At the r2SCAN level, Sr₂AlMnO₅F in #47 (remark: not the ground state; doubtful) shows a DOS within ~0.2 eV of E_F of 0.053 states/eV per atom and a DOS spin polarization near E_F of -11.66 %.
According to PET-OMat-S (machine-learned potential), Co9S8 in Fm-3m (-2% uniaxial strain along [001]) has a strain energy of 2.487 meV/atom and a uniaxial normal stress (compression negative) of -3.103 GPa.
At the PBEsol level, W₆Mo in #69 (+1.5% strain applied along the [010] axis) shows a DOS within ~0.2 eV of E_F of 0.475 states/eV per atom, a strain energy of 4.308 meV/atom and a uniaxial normal stress (compression negative) of 6.178 GPa.
According to PBEsol, anatase HfO₂ (+1% (001) biaxial strain) has a unit-cell parameter a of 4.012 Å, a unit-cell parameter c of 10.33 Å, a ρ_calc of 8.403 g/cm³, a mean nearest-neighbor separation of 2.062 Å, a shortest Hf–neighbor distance in the first coordination shell of 2.062 Å and a maximum distance from Hf to its first-shell neighbors of 2.108 Å. When unstrained HfO2 (phase not stated) is measured, the density is 10.2 g/cm³.
At the PBEsol level, FePt₂Ni in #123 (under 1.5 GPa) shows a net magnetization of 1.18 Bohr magnetons per atom.
At the LDA level, TlO₄Cl in #216 (+2.25% (110) biaxial strain) shows a strain energy of 2.218 meV/atom and an average of the two in-plane principal stresses (tension taken as positive) of 0.898 GPa.
According to PET-MAD-S 1.6 (machine-learned potential), LiPdGa₂ in #225 (+0.8% (001) biaxial strain) has a strain energy of -0.087 meV/atom and an average of the two in-plane principal stresses (tension taken as positive) of -0.004 GPa.
At the LDA level, Ge₂SSe in #31 shows an orientationally averaged effective hole mass (harmonic average) of 0.238 m₀.
At the r2SCAN level, t-ZrO₂ shows a mean atomic volume of 11.3 Å³/atom. As measured, it has a volume of 11.13 Å³/atom (diffraction).
According to r2SCAN, Pb₂ZrHfO₆ in #25 (cell parameters taken from Pb₂ZrTiO₆) has a calculated min. direct gap of 3.201 eV.
At the revPBE level, RuO2 in P42/mnm (remark: doubtful: it includes the strain energy of another functional's geometry) shows a formation enthalpy of -0.86 eV per atom. In experiments on RuO2 (P42/mnm), the formation enthalpy is -72.8 kcal/mol (298 K).
According to GLLB-SC, CdZnTe₂ in #115 has a calculated min. direct gap of 1.482 eV.
According to PBE, rhombohedral BiAlO₃ in #161 has a lowest optical phonon frequency at Γ (imaginary shown as negative) of 77.05 1/cm.
At the r2SCAN level, SrCaTiZrO₆ in #216 shows a calculated min. direct gap of 2.938 eV.
At the LDA level, CuAsCl₄ in #12 (cell parameters taken from CuSbCl₄) (remark: doubtful: the gap is so narrow that the bands may be crossed or inverted) shows a calculated energy gap of 0.11 eV.
According to LAK, Ti₃NbCo₁₂ in #65 has a mean atomic volume of 11.8 Å³/atom.